First-principles data

* rhombohedral Li2S6TaV (space group R3): PBEsol formation energy -0.89 eV/atom
* hexagonal-diamond Ge (space group P63/mmc), +1.2% biaxial strain in the (0001) plane: Tersoff (force field) (remark: without LO-TO splitting) highest zone-center phonon frequency 326 cm-1; vs lab value: unstrained Ge (4-layer polytype, P63/mmc): highest zone-centre phonon 299 cm⁻¹ (powder, Raman)
* orthorhombic O4SiW (space group Cmmm): SevenNet-0 (machine-learned potential) bulk modulus 233 GPa
* tetragonal GaN2Y (space group P4/mmm): PET-OMat-S (machine-learned potential) bulk modulus 146 GPa
* Ge2SbGaTe5 (space group P3m1), -3% biaxial strain in the (0001) plane: LDA computed band gap 0.00 eV
* h-MgO, started as P63/mmc: LDA lowest optical phonon at the zone centre (negative if imaginary) 297.1 cm⁻¹, mean electronic relative permittivity 2.945, long-wavelength refractive index (mean over directions) 1.716, birefringence (extraordinary less ordinary index) 0.000; vs lab value: MgO (Fm-3m): electronic permittivity 2.95 (table mostly at 300 K), refractive index 1.736 (mean index)
* defect chalcopyrite HgGa2Te4 (space group I-4): LDA formation energy -0.28 eV/atom
* trigonal In6NSb5 (space group P31m): PBEsol volume 30.4 Å³/atom
* tetragonal CuInSe4Zn2 (space group I-42m), at 2 GPa: PBE (remark: without LO-TO splitting) highest zone-center phonon frequency 219 cm-1
* tetragonal Cl2Mg (space group P42/mnm), -2% biaxial strain in the (001) plane: HSE06@PBE computed band gap 6.03 eV; vs lab value: unstrained Cl2Mg (R-3m): band gap 9.2 eV
* tetragonal GaGe (space group I-4m2): PBEsol volume 18.1 Å³/atom
* monoclinic N2OSiZr (space group P21): r²SCAN hole mass (harmonic mean over directions) 2.673 m_e, shear modulus (Hill average) 40.72 GPa, Young's modulus (Hill average) 103.6 GPa, Poisson's ratio (Hill average) 0.272, longitudinal speed of sound in a polycrystal 6.131 km/s
* orthorhombic HfMg4O8Ti (space group P2221): PBEsol+U (remark: doubtful) hole mass (harmonic mean over directions) 1.307 m_e
* In2Al2S3Se (space group Pm), +1.5% biaxial strain in the (010) plane: GLLB-SC (remark: doubtful) mean electron effective mass 0.41 m_e
* monoclinic AsLi6NbO8 (space group P2), +1% uniaxial strain along [010]: PBEsol mean electron effective mass 1.38 m_e
* MnCr2O4 (space group F-43m): PBEsol+U net magnetic moment 0.86 μB/atom; vs lab value: MnCr2O4 (spinel, Fd-3m): saturation moment per atom 0.166 μB
* WC-type MoN (space group P-6m2): MACE-MPA-0 (machine-learned potential) volume 9.9 Å³/atom; vs lab value: MoN (P63mc): volume 10.01 Å³/atom (diffraction)
* hexagonal PdPtSi (space group P-62m): PET-OMat-S (machine-learned potential) (remark: without LO-TO splitting) highest zone-center phonon frequency 386 cm-1
* tetragonal ordered CaCl0.4Br1.6 (space group P4/n): r²SCAN volume 27.6 Å³/atom
* tetragonal S2Sc2Se (space group I-4m2), at 6 GPa: WC volume 22.0 Å³/atom
* hexagonal Mn6ScSn6 (space group P6/mmm): PBEsol net magnetic moment 0.98 μB/atom
* monoclinic ordered WS0.75Se1.25 (space group Cm), Cm order with 50% unlike pairs: PBE+D3(BJ) formation energy -0.70 eV/atom
* monoclinic GeNiPt (space group Pm), +1% uniaxial strain along [001]: PBEsol density of states within about 0.2 eV of the Fermi level 0.270 states/eV per atom, energy relative to the unstrained cell 0.409 meV/atom, uniaxial stress, positive in tension 1.031 GPa
* Ta3CP2 (space group R32): PBEsol lattice constant a 5.588 Å, lattice constant c 9.432 Å, density 12.05 g/cm³, mean distance to the nearest neighbour 2.411 Å